[MACE-MPA-0 (machine-learned potential)] orthorhombic Cd3SeTe2 [C222], (100) plane strained biaxially by -4.5%: mean atomic volume = 29.2 A^3/atom
[GGA-PBEsol] HfTi2N3 [C2/m]: mean atomic volume = 10.1 A^3/atom
[LDA] tetragonal ordered CdS0.5Se0.5 [P4/mmm]: mean atomic volume = 20.4 A^3/atom
[Tersoff (force field)] 4H-silicon carbide: mean atomic volume = 10.4 A^3/atom [expt.: SiC (24-layer polytype, R3m): volume = 10.37 Å³/atom (diffraction)]
[LDA] hexagonal boron phosphide (BP) [P63/mmc]: mean atomic volume = 15.4 A^3/atom [expt.: BP (F-43m): volume = 11.68 Å³/atom (diffraction)]
[GGA-PBE] Sn [Pm-3m]: mean atomic volume = 29.2 A^3/atom [expt.: Sn (I41/amd): volume = 27.06 Å³/atom (298 K, diffraction)]
[GGA-PBE] rhombohedral GaScAl2O6 [R3], (11-20) plane strained biaxially by -1.6%: mean atomic volume = 9.7 A^3/atom
[PW91] LaBi2AlO6 [R3]: mean atomic volume = 14.9 A^3/atom